Calculated properties

LiPtF6 (space group R-3) was studied in DFT (r2SCAN), where its ρ equals 5.348 g/cc, its average nearest-neighbor distance equals 1.989 Å and its unit-cell edge length c equals 6.868 Å. Experimentally, it has a = 5.027, c = 13.656 Å (299 K, synchrotron powder XRD). bcc Li (uniaxial [001] strain of -2.4%) was studied in DFT (r2SCAN), where its ρ equals 0.547 g/cc, its average nearest-neighbor distance equals 3.014 Å, its shortest Li nearest-neighbour distance equals 3.014 Å, its longest Li bond length in the first coordination shell equals 3.014 Å and its average strain perpendicular to the loading direction equals 1.329 %. In experiments on unstrained Li (bcc, Im-3m), the density is 0.533 g/cm³ (293 K).